Computed values

- Nb2YK2CsO8 (P-3, No. 147): r²SCAN modulus of elasticity in shear 28 GPa, tensile modulus 69 GPa
- YSr2Tl3O8 (P21/m, No. 11): r²SCAN modulus of elasticity in shear 51 GPa, tensile modulus 133 GPa
- RuNi2Ta2Si (Cmcm, No. 63): r²SCAN modulus of elasticity in shear 120 GPa, tensile modulus 311 GPa
- WC-type HfN: r²SCAN modulus of elasticity in shear 158 GPa, tensile modulus 392 GPa; vs measured: HfN (Fm-3m): shear modulus 141 GPa (isotropic average); HfN (NaCl type, Fm-3m): Young's modulus 464 GPa
- Nb2CS MAX phase: r²SCAN modulus of elasticity in shear 99 GPa, tensile modulus 254 GPa
- Al2Co7Fe11 (P4/mmm, No. 123): r²SCAN modulus of elasticity in shear 106 GPa, tensile modulus 269 GPa
- TiTa8V (R-3m): r²SCAN modulus of elasticity in shear 53 GPa, tensile modulus 145 GPa
- ZnOsZr2 (Fm-3m, No. 225): r²SCAN modulus of elasticity in shear 53 GPa, tensile modulus 143 GPa
- TiTa3 (Immm): r²SCAN modulus of elasticity in shear 46 GPa, tensile modulus 126 GPa
- monoclinic HfO2 (P21/c): r²SCAN modulus of elasticity in shear 103 GPa, tensile modulus 265 GPa; vs measured: shear modulus 109.2 GPa (powder, sonic resonance at room temperature), Young's modulus 240 GPa (monoclinic, 298 K)
- WV2TaB2 (Amm2, No. 38): r²SCAN modulus of elasticity in shear 149 GPa, tensile modulus 379 GPa
- V3N2 (R-3c, No. 167): r2SCAN+rVV10 modulus of elasticity in shear 139 GPa, tensile modulus 363 GPa
- Ga8As7N (F-43m): r²SCAN modulus of elasticity in shear 47 GPa, tensile modulus 117 GPa